Computed values

EAM (force field) gives Au3Mg4 (I4/mmm) (remark: doubtful: it relaxed to a cell whose proportions differ from the given one's by over 8%; without LO-TO splitting) a highest zone-center phonon of 326 cm⁻¹. PBEsol predicts that TiHfMgO₅ (Cmc2₁, #36) (+2.4% biaxial strain in the (001) plane) has a calculated band gap of 3.10 eV. PET-OMat-S (machine-learned potential) predicts that Sc2In2Al3N7 (Cm) has a formation energy of -0.88 eV per atom. GW (G0W0 from r²SCAN) gives PdSiSe₃ (C2/m, #12) (+1% uniaxial strain along [100]) a calculated band gap of 2.04 eV. HSE06 predicts that Ag₂CaGeO₄ (I222, #23) (on the lattice of SrAg2GeO4) (remark: doubtful) has a calculated band gap of 0.90 eV. MACE-MPA-0 (machine-learned potential) predicts that AlMnLa (Imma, #74) (remark: without LO-TO splitting) has a highest zone-center phonon of 199 cm⁻¹. MACE-MPA-0 (machine-learned potential) predicts that Bi2PbO5 (Cmc21) has a lowest optical phonon at the zone centre (negative if imaginary) of 51.29 cm⁻¹. SevenNet-0 (machine-learned potential) predicts that Ga₃Sr₃Si₂SbO₁₄ (P321, #150) has a formation energy of -2.51 eV per atom. r²SCAN predicts that SnInLa₄Ge₄ (P4/m, #83) has a formation energy of -0.88 eV per atom. r²SCAN predicts that MoSiC₂ (P4̄m2, #115) (at 7.5 GPa) has a density of states within about 0.2 eV of the Fermi level of 0.684 states/eV per atom and a mean Fermi velocity of 3.835 10⁵ m/s. PBEsol gives ordered Si₁.₅Ge₀.₅C₃ (Cm, #8) (-2.4% uniaxial strain along [100]) an onset of strong absorption (10 per μm) of 3.342 eV, a reflectance at 589 nm of 26.30 %, a refractive index at 589 nm of 3.105, an extinction coefficient at 589 nm of 0.030, a refractive index at 193 nm of 3.589 and an extinction coefficient at 193 nm of 2.043. PBEsol+DMFT predicts that Al₂Fe₃Mn (Cmmm, #65) (at 6 GPa) has a largest lasting moment of a d shell in the paramagnet of 1.813 μB, a largest instantaneous moment of a d shell of 2.520 μB and a mass enhancement of the quasiparticles of 2.812. PBEsol predicts that Sc2CoIn (P4/mmm) has a volume of 18.2 Å³ per atom. LDA gives NpCs₂Cl₆ (Fm3̄m, #225) a largest spin moment on one atom of 2.984 μB. LDA gives MnCo2Pb (Fm-3m) (-1.5% uniaxial strain along [001]) a magnetic moment of 1.26 μB per atom. r²SCAN+D3(BJ)-ATM gives Ti4Se6TeS (P1) (remark: doubtful: it includes the strain energy of another functional's geometry) a formation energy of -1.28 eV per atom. r²SCAN+rVV10 gives W2MoAl7Co (Cm) a formation energy of -0.14 eV per atom. r²SCAN gives BaCa2Sn4 (Immm) an elastic Debye temperature of 207.4 K. rev-vdW-DF2 gives ordered Sn₀.₅Ge₀.₅S₀.₅Se₀.₅ (Pm, #6) (+2.25% shear strain between [100] and [001]) a calculated smallest direct gap of 0.523 eV. PBEsol gives W2IrRh3Al2 (Amm2) a volume of 13.8 Å³ per atom. r²SCAN gives WAs₂ (tungsten diarsenide) (Cmc2₁, #36) (-1% uniaxial strain along [001]) a lattice constant a of 3.312 Å, a lattice constant b of 11.75 Å, a lattice constant c of 5.254 Å, a density of 10.84 g/cm³, a mean distance to the nearest neighbour of 2.460 Å and a shortest distance from As to its first shell of neighbours of 2.393 Å. In experiments on unstrained Cu2ZnSiS4 (Pmn21), the volume is 18.26 Å³/atom (296 K, diffraction). MACE-MPA-0 (machine-learned potential) predicts that Cu2ZnSiS4 (Pmn21) (+1.5% uniaxial strain along [010]) has a volume of 18.6 Å³ per atom. SevenNet-0 (machine-learned potential) predicts that CuPdPSeS (Cmc2₁, #36) (remark: doubtful: it relaxed to a cell whose proportions differ from the given one's by over 8%) has a volume of 18.6 Å³ per atom. r²SCAN gives ordered W₀.₅Mo₀.₅PAs (Cm, #8) (+1.5% biaxial strain in the (010) plane) a lattice constant a of 11.67 Å, a lattice constant b of 3.185 Å, a lattice constant c of 5.223 Å, a density of 8.406 g/cm³, a mean distance to the nearest neighbour of 2.372 Å and a shortest distance from As to its first shell of neighbours of 2.312 Å.